With DFT-r2SCAN, we obtain for SrCa2MoO6 (P21/c) a volume of 13.6 Å3/atom.
Calculations on aluminum phosphide (AlP) (No. 136) with DFT-r2SCAN yield a volume of 21.5 Å3/atom.
Calculations on potassium sodium hexafluorosilicate (KNaSiF6) (No. 131) with DFT-PBE yield a volume of 14.8 Å3/atom. In the lab, KNaSiF6 (Pnma) shows a volume of 13.94 Å³/atom (diffraction).
With DFT-r2SCAN, we obtain for tin tungstate (SnWO4) (No. 5) a volume of 15.7 Å3/atom. When SnWO4 (Pnna) is measured, the volume is 13.65 Å³/atom (diffraction).
Calculations on Ir2Mg3Ba12 (No. 71) with DFT-r2SCAN yield a volume of 45.5 Å3/atom.
With r2SCAN+rVV10, we obtain for BiHgO2I (Pnma) a volume of 22.4 Å3/atom.
With r2SCAN+rVV10, we obtain for MnNH3S (No. 11) a volume of 13.2 Å3/atom.
With r2SCAN+rVV10, we obtain for Li2CrTi2OF14 (I41/a) a volume of 12.4 Å3/atom.
With DFT-r2SCAN, we obtain for AuIn (Cmcm) a volume of 21.1 Å3/atom.
Calculations on Ru3Mg14Ba2 (No. 166) with DFT-r2SCAN yield a volume of 22.8 Å3/atom.
With DFT-r2SCAN, we obtain for U2MnN3 (No. 71) a volume of 12.9 Å3/atom.
With DFT-PBEsol, we obtain for TiRh3Te6 (No. 163) a volume of 22.5 Å3/atom.
Calculations on 2H-AlAuO2 (No. 194) with DFT-HSE06 yield a volume of 11.1 Å3/atom.
With DFT-r2SCAN, we obtain for CsLu2BiO6 (C2/m) a volume of 21.1 Å3/atom.
Calculations on V2LiO5 (No. 8) with r2SCAN+U yield a volume of 12.1 Å3/atom. As measured, V2LiO5 (Cmcm) has a volume of 12.53 Å³/atom (diffraction).
Calculations on CeOF2 (No. 14) (non-spin-polarized) with DFT-r2SCAN yield a volume of 12.8 Å3/atom.
Calculations on CoCs4O3 (No. 44) with DFT-r2SCAN yield a volume of 39.8 Å3/atom.
With r2SCAN+U, we obtain for Co3NiTlO8 (No. 12) a volume of 11.6 Å3/atom.
With DFT-r2SCAN, we obtain for π-phase Al9FeMg3Si5 a volume of 16.4 Å3/atom. Measurements on it find a volume of 16.80 Å³/atom (diffraction).
With DFT-r2SCAN, we obtain for CuKAsO4 (No. 82) a volume of 15.0 Å3/atom.
Calculations on PbMgBa (No. 129) with DFT-r2SCAN yield a volume of 34.2 Å3/atom.
Calculations on UPd4Au (F-43m) with DFT-PBE yield a volume of 17.7 Å3/atom.
Calculations on sodium niobate (NaNbO3) (No. 14) with DFT-PBE yield a volume of 12.4 Å3/atom. In experiments on NaNbO3 (Pbcm), the volume is 11.92 Å³/atom (diffraction).
Calculations on Cu4KSe3 (No. 123) with r2SCAN+rVV10 yield a volume of 19.0 Å3/atom.